{"formula": "rhombohedral Cs2Sr(CO3)2", "sg": "#166", "xc": "HSE06 hybrid DFT", "total magnetic moment per atom [μB/atom]": 0.00}
{"formula": "monoclinic Rb2PaF7", "sg": "#15", "case": "(20-1) slab", "xc": "r2SCAN meta-GGA", "surface energy [J m-2]": 0.24}
{"formula": "ScNi8P2", "sg": "C2/m", "case": "(001) surface, no spin", "xc": "r2SCAN meta-GGA", "work function φ [eV]": 4.61}
{"formula": "hexagonal LuMn3B2", "sg": "#191", "case": "(11-21) slab", "xc": "r2SCAN meta-GGA", "surface energy [J m-2]": 2.23}
{"formula": "cubic Cu4(SO4)Te", "sg": "#198", "case": "(211) slab", "xc": "r2SCAN meta-GGA", "remark": "may be polar", "surface energy [J m-2]": 0.37}
{"formula": "AgCuAl2S4", "sg": "I-42m", "xc": "the Bethe-Salpeter equation for an X-ray absorption spectrum (on r2SCAN's bands)", "BSE absorption cross-section at the first S K-edge peak [Mb]": 0.26}
{"formula": "TmMgGa", "sg": "P-62m", "xc": "r2SCAN, for the best-conducting or the mean polarisation", "remark": "above a zero of ε1 at 0.27 eV that is too damped to count", "lowest plasmon energy ħω_p (highest-conductivity or averaged polarization) [eV]": 13.49}
{"formula": "chalcopyrite CuBS2", "xc": "phonons at Γ and the response to a field (r2SCAN)", "static relative permittivity supplied to AMSET": 9.1, "effective polar phonon frequency in energy units [meV]": 66}
{"formula": "SrLaMgRuO6", "sg": "Pc", "xc": "r2SCAN meta-GGA", "maximum local magnetic moment [Bohr magnetons]": 1.55, "magnetic polarization J [T]": 0.00, "E(lowest non-FM order) − E(FM) [meV per magnetic atom]": -28}
{"formula": "cristobalite-type phosphoryl nitride", "sg": "#24", "case": "(100) slab", "xc": "r2SCAN+rVV10", "E_vac − E_VBM [eV]": 8.72}
{"formula": "ZrAs", "sg": "Fm-3m", "xc": "r2SCAN meta-GGA", "B_0 [GPa]": 126}
{"formula": "monoclinic Cs2Hg3I8", "sg": "#8", "xc": "r2SCAN meta-GGA", "high-frequency dielectric constant": 4.24}
{"formula": "tetragonal YTi2Al4", "sg": "#139", "xc": "r2SCAN meta-GGA", "B_0 [GPa]": 100}
{"formula": "NaBa2O", "sg": "Cmme", "xc": "r2SCAN+rVV10", "total magnetic moment per atom [μB/atom]": 0.00}
{"formula": "delafossite CuTaN2", "sg": "R-3m", "xc": "r2SCAN meta-GGA", "ρ [g/cm^3]": 9.14, "formation energy ΔE_cp relative to the most competing phases [meV per atom]": 147, "cohesive energy E_c [eV atom⁻¹]": 6.04}
{"formula": "rhombohedral WSe2 (tungsten(IV) selenide)", "sg": "#160", "xc": "r2SCAN+rVV10", "r2SCAN phonon thermal conductivity in the a direction at 300 K from Boltzmann transport theory [W m-1 K-1]": 55.95, "lattice thermal conductivity along the b axis at 300 K (BTE, r2SCAN) [W m-1 K-1]": 55.95, "c-axis lattice thermal conductivity at 300 K from the Boltzmann transport equation with r2SCAN [W m-1 K-1]": 2.24, "Λ at κ_cum/κ_L = 0.5 (r2SCAN phonon BTE, 300 K) [nm]": 135.4, "isotopically pure average lattice thermal conductivity at 300 K (r2SCAN, BTE) [W m-1 K-1]": 40.90, "proportion of heat-carrying phonon scattering due to four-phonon interactions in an r2SCAN BTE calculation at 300 K [%]": 2.3, "lab value": "WSe2 (P63/mmc): thermal conductivity = 2.45 W/(m K) (along c, 295 K, time-domain thermoreflectance); WSe2 (phase not stated): thermal conductivity = 40 W/(m K) (in the basal plane, 298 K, two-dimensional sample)"}